{"formula": "Ba2SnO4 (dibarium stannate)", "sg": "#62", "xc": "r2SCAN", "volume [Å³/atom]": 19, "expt.": "Ba2SnO4 (I4/mmm): volume = 16.17 Å³/atom (diffraction)"}
{"formula": "PdPt2Te3", "sg": "#36", "case": "(001) plane strained biaxially by +1%", "xc": "PET-OMat-S (machine-learned potential)", "volume [Å³/atom]": 23}
{"formula": "W2Sn3S5Se5", "sg": "P3m1", "xc": "rev-vdW-DF2", "volume [Å³/atom]": 23}
{"formula": "In2Ga2P3Sb", "sg": "Cm", "xc": "SevenNet-l3i5 (machine-learned potential)", "volume [Å³/atom]": 26}
{"formula": "Ca3PbF8", "sg": "#123", "xc": "PBE", "volume [Å³/atom]": 15}
{"formula": "hcp La", "sg": "P63/mmc", "case": "+0.8% biaxial strain in the (0001) plane", "xc": "PET-OMat-S (machine-learned potential)", "volume [Å³/atom]": 38, "expt.": "unstrained La (Fm-3m): volume = 37.03 Å³/atom (diffraction)"}
{"formula": "CdS (cadmium monosulfide)", "sg": "#186", "xc": "PBE", "volume [Å³/atom]": 26, "expt.": "CdS (F-43m): volume = 24.81 Å³/atom (diffraction)"}
{"formula": "Ir2NiCoAl4", "sg": "#65", "xc": "LDA", "volume [Å³/atom]": 12}
{"formula": "cubic boron monophosphide", "xc": "PBE+D4", "volume [Å³/atom]": 11, "expt.": "volume = 11.77 Å³/atom (diffraction)"}
{"formula": "Zn4GeSiO8", "sg": "I-4", "case": "+2% uniaxial strain along [110]", "xc": "PBE", "volume [Å³/atom]": 12}
{"formula": "Mg3Al2N4", "sg": "#15", "case": "[001] axis strained uniaxially by -1.5%", "xc": "PBE", "volume [Å³/atom]": 11}
{"formula": "simple cubic Ge", "sg": "Pm-3m", "xc": "LDA", "volume [Å³/atom]": 18, "expt.": "Ge (Fd-3m): volume = 22.63 Å³/atom (diffraction)"}
{"formula": "CoAgCu", "sg": "P3m1", "xc": "PBE", "volume [Å³/atom]": 14}
{"formula": "2H-SiGe", "xc": "GFN1-xTB (tight binding)", "volume [Å³/atom]": 23}
{"formula": "LiFeHf2O6", "sg": "#38", "xc": "CHGNet 0.3.0 (machine-learned potential)", "remark": "not the ground state", "volume [Å³/atom]": 14}
{"formula": "Zr4C3N", "sg": "#166", "xc": "SevenNet-l3i5 (machine-learned potential)", "volume [Å³/atom]": 13}
{"formula": "TiTa2Nb5C4", "sg": "P3m1", "xc": "PBEsol", "volume [Å³/atom]": 14}
{"formula": "kesterite copper zinc tin selenide", "sg": "#82", "case": "[001] axis strained uniaxially by -4.5%", "xc": "PET-OMAD-S (machine-learned potential)", "volume [Å³/atom]": 22, "expt.": "unstrained Cu2ZnSnSe4 (I-42m): volume = 22.93 Å³/atom (diffraction)"}
{"formula": "SiC", "sg": "R-3m", "xc": "PBE", "volume [Å³/atom]": 11, "expt.": "SiC (R3m): volume = 10.33 Å³/atom (diffraction)"}
{"formula": "W3Ru2Si10", "sg": "C2/m", "xc": "PBEsol", "volume [Å³/atom]": 13}
{"formula": "Al3PAs2", "sg": "#44", "case": "[010] axis strained uniaxially by -1%", "xc": "LDA", "volume [Å³/atom]": 21}
{"formula": "TaSiC2", "sg": "#156", "case": "P3m1 atomic arrangement with 12% mixed pairs", "xc": "PBEsol", "volume [Å³/atom]": 12}
{"formula": "bcc indium metal", "case": "under an applied pressure of 1 GPa", "xc": "r2SCAN", "volume [Å³/atom]": 26, "expt.": "In (I4/mmm) at ambient pressure: volume = 26.02 Å³/atom (diffraction)"}
{"formula": "Cu2AuSb", "sg": "#216", "xc": "r2SCAN", "volume [Å³/atom]": 17}